PBE+D3(BJ) gives MoTe<sub>8</sub>W<sub>3</sub> [Pm, #6] a V/N of 24.6 Å3/atom.

DFT-PBE predicts that rock-salt YSe [Fm-3m] (at 0.5 GPa) has a V/N of 23.9 Å3/atom. In experiments on YSe (Fm-3m) at ambient pressure, the volume is 23.19 Å³/atom (diffraction).

rev-vdW-DF2 gives NaAl2As2 [R-3m] a V/N of 22.4 Å3/atom.

DFT-PBEsol gives Co<sub>10</sub>NiRh<sub>5</sub> [Pm, #6] a V/N of 11.6 Å3/atom.

CHGNet 0.3.0 (machine-learned potential) predicts that Co<sub>2</sub>NiRu<sub>2</sub>Si<sub>10</sub> [R3m, #160] (biaxial ε<sub>∥</sub> = +3%, (0001) plane) has a V/N of 14.2 Å3/atom.

DFT-PBE gives GaHO<sub>2</sub> [P2<sub>1</sub>3, #198] a V/N of 7.8 Å3/atom. Experimentally, GaHO2 (Pnma) has a volume of 8.22 Å³/atom (293 K, diffraction).

rev-vdW-DF2 gives AlB<sub>2</sub>P<sub>3</sub> [Cmcm, #63] (P = 6 GPa) a V/N of 15.0 Å3/atom.

DFT (LDA) predicts that Al<sub>3</sub>As<sub>2</sub>Ga<sub>2</sub>N<sub>3</sub> [Cm, #8] has a V/N of 14.2 Å3/atom.